DFT results

B1 lanthanum arsenide, (110) biaxial strain, ε = -1.5% | PBE | volume 29.1 Å³/atom; vs observed: unstrained LaAs (Fm-3m): volume 28.72 Å³/atom (diffraction)
TiMg₄SiO₈ (P3m1, trigonal) | r2SCAN | volume 10.8 Å³/atom
ScAgTi2O6 (I-42m) | PBEsol | volume 10.7 Å³/atom
SiCO₄ (C2, monoclinic), 5 GPa | PBEsol | volume 11.5 Å³/atom